r²SCAN predicts that tetragonal Mg6In2C in P4/mmm, No. 123 has an atomic volume of 19.8 Å³ per atom.
optB88-vdW predicts that half-Heusler NbIrGe has a theoretical bandgap energy of 0.64 eV.
r2SCAN+SOC predicts that tetragonal VIr2Rh in P4/mmm, No. 123 has a heat of formation of -0.50 eV/atom.
MACE-MPA-0 (machine-learned potential) gives ZrAuGe2 in P4/nmm a heat of formation of -0.45 eV/atom.
GGA-PBEsol predicts that tetragonal InAu5Al in P4/mmm, No. 123 has a density of states N(E) averaged over approximately E_F ± 0.2 eV of 0.289 states/eV per atom.
r2SCAN+D3(BJ) gives trigonal W2Mo2S7Se in P3m1, No. 156 an atomic volume of 18.2 Å³ per atom.
rev-vdW-DF2 predicts that 1T-HfS2 in P-3m1 (+3.6% uniaxial strain along [1-100]) has a theoretical lowest direct bandgap of 1.586 eV.
PET-MAD-S 1.6+D3(BJ) (machine-learned potential) predicts that tetragonal In3Ga2Al2Sb7 in I-4m2, No. 119 has an atomic volume of 31.1 Å³ per atom.
HSE gives triclinic RbSnGaF6 in P1, No. 1 (on the lattice of RbSnAlF6) a theoretical lowest direct bandgap of 5.943 eV.
HSE12+SOC gives orthorhombic TiTaSi2 in Immm, No. 71 a theoretical bandgap energy of 0.00 eV.
LDA (VWN) gives Mg2Al2S3Te2 in P-3m1 a directionally averaged hole effective mass (harmonic mean) of 0.347 m_e.
vdW-DF-cx predicts that rhombohedral Lu2N in R-3m, No. 166 has a density of states N(E) averaged over approximately E_F ± 0.2 eV of 0.767 states/eV per atom.
MACE-MPA-0 (machine-learned potential) predicts that In3Al3PN5 in P3m1 (remark: without LO-TO splitting) has a maximum zone-center phonon frequency (no LO-TO splitting) of 738 cm-1.
WC predicts that SiC in P3m1 (remark: without LO-TO splitting) has a maximum zone-center phonon frequency (no LO-TO splitting) of 929 cm-1. When SiC (3-layer polytype, F-43m) is measured, the highest zone-centre phonon is 795 cm⁻¹ (Raman).
DFT-LDA predicts that monoclinic CsI2 in C2/m, No. 12 (+1% biaxial strain in the (100) plane) has an atomic volume of 48.1 Å³ per atom.
GGA-PBEsol gives cubic Cu7In in Fm-3m, No. 225 an atomic volume of 12.5 Å³ per atom.
HISS gives CaY3 in Pmm2 a theoretical bandgap energy of 0.00 eV.
evGW@r2SCAN predicts that monoclinic ordered Cd0.25Zn0.75Se in Pm, No. 6 (on the lattice of MgZn3Se4) has a theoretical lowest direct bandgap of 2.626 eV. In experiments on Cd0.25Zn0.75Se (alloy, F-43m), the band gap is 2.46 eV (film, 15 K, photoluminescence).
HSE predicts that orthorhombic Mo2TiSi3 in Amm2, No. 38 has an atomic volume of 14.1 Å³ per atom.
MACE-MPA-0 (machine-learned potential) gives rhombohedral Zr2VFe3 in R-3m, No. 166 a heat of formation of -0.27 eV/atom.
PET-OMat-S (machine-learned potential) predicts that rhombohedral Ga7P3As2Sb2 in R3m, No. 160 (remark: without LO-TO splitting) has a maximum zone-center phonon frequency (no LO-TO splitting) of 347 cm-1.
r²SCAN predicts that cubic Rb6OTe2 in Fm-3m, No. 225 has a min. optical phonon freq. at Γ (imag. as negative) of 29.44 cm-1, an ε_∞ (isotropic average) of 3.855, a direction-averaged n(0) of 1.963 and a refractive index difference n_e − n_o of 0.000.
rVV10 predicts that trigonal NiSe2 in P-3m1, No. 164 has a density of states N(E) averaged over approximately E_F ± 0.2 eV of 0.502 states/eV per atom and a Fermi velocity averaged over the Fermi surface of 4.683 10⁵ m/s.
PET-MAD-S 1.6 (machine-learned potential) gives trigonal Ga2Al2PBi3 in P3m1, No. 156 a C44 of 23.67 GPa, a Poisson's ratio (Voigt–Reuss–Hill average) of 0.267, a longitudinal acoustic velocity (polycrystalline average) of 3.749 km/s, a polycrystalline transverse sound velocity of 2.113 km/s and a Debye temperature (elastic) of 227.9 K.